Within HSE06@PBE, SrGe6N8 (space group Imm2) is found to have a calculated smallest direct gap of 4.574 eV. Within PET-OMAD-S (machine-learned potential), SrBi2Ta2O9 (space group I4/mmm) (-2% biaxial strain in the (001) plane) is found to have an average volume per atom of 13.1 Å³ per atom. As measured, unstrained SrBi2Ta2O9 (I4/mmm) has a volume of 13.85 Å³/atom (diffraction). Within optB88-vdW, Ge1 N4 Si1 Sn2 (space group Pmc21) is found to have a calculated band gap Eg of 0.72 eV. Li1 O4 V2 (space group Fd-3m) was studied in CHGNet 0.3.0 (machine-learned potential), where its average volume per atom equals 10.7 Å³ per atom. Measurements on Li1 O4 V2 (Fd-3m) find a volume of 10.00 Å³/atom (295 K, diffraction). Within MACE-MPA-0 (machine-learned potential), Al4 As3 P1 (space group R3m) (remark: without LO-TO splitting) is found to have a maximum zone-center phonon frequency (no LO-TO splitting) of 410 1/cm. Within r²SCAN, an atomically thin sheet of Ga1 In1 Te2 (remark: doubtful) is found to have a CBM depth below vacuum of 3.89 eV. Within r²SCAN, Al1 Mo2 W1 (space group P2/m) (-1.6% biaxial strain parallel to (100)) is found to have a distance from W to its farthest first-shell neighbor of 2.740 angstrom and a lattice strain Δd/d0 of the (100) planes of 1.285 %. Hf3 O8 Sn1 (space group P-4m2) was studied in LDA (remark: doubtful), where its harmonic mean of the directional hole effective masses equals 1.527 m_e. Within GGA-PBEsol, Cd2 S3 Te2 Zn3 (space group R3m) (+0.5% biaxial strain parallel to (11-20)) is found to have a length of lattice vector c of 51.34 angstrom, a ρ of 5.155 g/cm³, a mean nearest-neighbor separation of 2.439 angstrom, a shortest center-to-vertex distance in the Cd coordination polyhedron of 2.500 angstrom, a distance from Cd to its farthest first-shell neighbor of 2.800 angstrom and a lattice strain Δd/d0 of the (11-20) planes of -0.543 %. Within r²SCAN+rVV10, alpha-SnO (space group P4/nmm) (+1% biaxial strain parallel to (001)) is found to have an average volume per atom of 17.4 Å³ per atom. Measurements on unstrained SnO (P4/nmm) find a volume of 17.46 Å³/atom (diffraction). Cd1 Se2 Zn1 (space group P3m1) was studied in r²SCAN, where its CBM effective mass equals 0.11 m_e. Re1 S4 Sn1 (space group P-6m2) was studied in rVV10, where its formation energy from the elements equals -0.24 eV per atom. Al3 As1 P1 Sb1 (space group Cm) (+3% biaxial strain parallel to (001)) was studied in SevenNet-l3i5 (machine-learned potential), where its average volume per atom equals 25.7 Å³ per atom. CuBr2 (space group P4/mmm) was studied in LDA, where its average volume per atom equals 27.4 Å³ per atom. Experimentally, CuBr2 (C2/m) has a volume of 25.58 Å³/atom (293 K, diffraction). Mo1 O6 W1 (space group P21) (+2% biaxial strain parallel to (001)) was studied in GGA-PBEsol, where its E_strain equals 4.058 meV/atom and its avg. in-plane stress (+ = tension) equals 3.142 GPa. Ba1 O6 Sr1 Ti2 (space group Amm2) (+1.5% biaxial strain parallel to (001)) was studied in rigid-ion Morse (force field) (remark: doubtful), where its E_strain equals 5.912 meV/atom and its avg. in-plane stress (+ = tension) equals 4.961 GPa. Within BLYP, ZnO (space group P42/mnm) is found to have a calculated smallest direct gap of 0.960 eV. As measured, ZnO (P63mc) has a band gap of 3.25 eV (direct). Within GGA-PBE, TaNiAl2 (space group I-4m2) is found to have a DOS at the Fermi level of 0.741 states/eV per atom and a Fermi-surface average of vF of 3.359 10⁵ m/s. Within PBE+D3(BJ), Nb1 Se1 Te1 (space group P-6m2) (lattice fixed to that of ReSeTe) is found to have a density of states within about 0.2 eV of the Fermi energy of 1.092 states/eV per atom. Mo1 Re1 S6 (space group P4/m) (P = 2 GPa) was studied in GGA-PBE, where its density of states within about 0.2 eV of the Fermi energy equals 0.353 states/eV per atom. Within PBE+U, Cr1 Cs1 F6 Mn1 (space group Imma) is found to have a formation energy from the elements of -3.10 eV per atom. Within PET-MAD-S 1.6 (machine-learned potential), Hf1 O8 Ru2 Ti1 (space group P2/m) is found to have an average volume per atom of 11.1 Å³ per atom. Bi2 Se1 Te2 (space group R3m) (under uniaxial strain of +0.8% in the [1-100] direction) was studied in PBE+D3(BJ), where its average strain perpendicular to the loading direction equals -0.270 %. Within GGA-PBE, Al1 Er6 Mn22 (space group Fm-3m) is found to have an average volume per atom of 14.8 Å³ per atom. BiSbTe3 (space group P3m1) (+3% uniaxial strain along [11-20]) was studied in r²SCAN+D3(BJ), where its E_strain equals 4.806 meV/atom and its uniaxial stress σ (positive in tension) equals 1.506 GPa. Br1 Cl5 Na6 (space group Cmmm) (-1.5% (010) biaxial strain, out-of-plane dimension fixed) was studied in GGA-PBE, where its lowest zone-center optical phonon frequency (negative if imaginary) equals 60.47 1/cm, its direction-averaged optical dielectric constant equals 2.568 and its isotropically averaged refractive index n(λ → ∞) equals 1.603. Ge1 S1 Se1 Sn1 (space group Pm) was studied in LDA, where its CBM effective mass equals 0.44 m_e. Ge1 Ni1 Ti1 (space group Pnma) (+1.2% biaxial strain parallel to (010)) was studied in BLYP, where its average volume per atom equals 14.8 Å³ per atom. Sr2CuTl2O6 (space group Cmce) was studied in GGA-PBEsol, where its average volume per atom equals 14.3 Å³ per atom. Sc1 Y1 (space group P-6m2) (+2.4% (0001) biaxial strain, out-of-plane dimension fixed) was studied in PET-MAD-S 1.6 (machine-learned potential) (remark: without LO-TO splitting), where its maximum zone-center phonon frequency (no LO-TO splitting) equals 163 1/cm. Mo1 S3 Se1 Ta1 (space group P3m1) was studied in GGA-PBE (remark: doubtful: it includes the strain energy of another functional's geometry), where its formation energy from the elements equals -0.93 eV per atom. In2Al3P5 (space group Imm2) (+2% biaxial strain in the (100) plane) was studied in GFN1-xTB (tight binding), where its E_strain equals 7.481 meV/atom and its avg. in-plane stress (+ = tension) equals 2.537 GPa.